formula  space group  case  measured  functional  volume [Å³ per atom]
BaSi5PN9  Pmn21  -  -  DFT (r2SCAN)  11.8
orthorhombic SrLuCuS$_{3}$  Cmcm, #63  -  volume = 21.15 Å³/atom (298 K, diffraction)  r²SCAN+rVV10  20.7
MgFeO(AsO4)  C2/c  -  -  DFT (r2SCAN)  11.8
B2 KCl  Pm-3m  -  KCl (Fm-3m): volume = 30.94 Å³/atom (diffraction)  DFT (r2SCAN)  26.8
Ti2AuH2  I4/mmm  -  -  rev-vdW-DF2  10.9
triclinic K$_{5}$Na$_{7}$O$_{6}$  P1, #1  no spin  -  DFT (r2SCAN)  17.4
hexagonal LaNiAs  P6$_{3}$/mmc, #194  -  -  DFT (r2SCAN)  20.5
cubic thallium monoiodide (TlI)  Fm$\bar{3}$m, #225  -  TlI (Pm-3m): volume = 36.99 Å³/atom (diffraction)  r²SCAN+rVV10  42.0
monoclinic NaIn$_{5}$Se$_{5}$S$_{3}$  Cm, #8  -  -  r²SCAN+rVV10  28.6
monoclinic RbIn$_{5}$S$_{8}$  C2/m, #12  -  -  r²SCAN+rVV10  23.6
Ca2AlSi2  P4/mbm  -  -  DFT (r2SCAN)  21.5
MnS2  P21/c  -  MnS2 (Pa-3): volume = 18.76 Å³/atom (diffraction)  DFT-PBE  13.7
monoclinic CsInTe$_{3}$  P2$_{1}$/c, #14  -  -  r²SCAN+rVV10  41.8
γ-silver monoiodide  -  -  volume = 34.31 Å³/atom (diffraction)  hybrid DFT (HSE06)  36.3
trigonal aluminium arsenite (AlAsO$_{3}$)  P$\bar{3}$1c, #163  -  -  r²SCAN+D4  12.4
CaLaNi4Zn6  P6/mmm  no spin  -  DFT (r2SCAN)  15.7
elpasolite Rb$_{2}$NaScF$_{6}$  -  -  -  r²SCAN0  15.6
hexagonal Ti$_{5}$B$_{4}$S$_{3}$  P$\bar{6}$m2, #187  -  -  DFT-PBE  11.5
monoclinic ordered Mg$_{0.875}$Zn$_{0.125}$  C2/m, #12  -  -  DFT (r2SCAN)  21.3
hexagonal Mn$_{2}$Cu$_{3}$Ge  P6$_{3}$/mmc, #194  -  -  DFT (r2SCAN)  13.4
tetragonal rhodium(II) oxide (RhO)  P4$_{2}$/mmc, #131  -  -  DFT (r2SCAN)  11.3
delafossite AgTaN$_{2}$  -  -  -  r²SCAN+rVV10  13.3
rhombohedral scandium tungstate (Sc$_{2}$W$_{3}$O$_{12}$)  R3, #146  -  Sc2W3O12 (Pbcn): volume = 17.89 Å³/atom (diffraction)  DFT (r2SCAN)  20.1
orthorhombic dichlorodioxomolybdenum(VI) (MoO$_{2}$Cl$_{2}$)  Fmm2, #42  -  -  r²SCAN+rVV10  20.9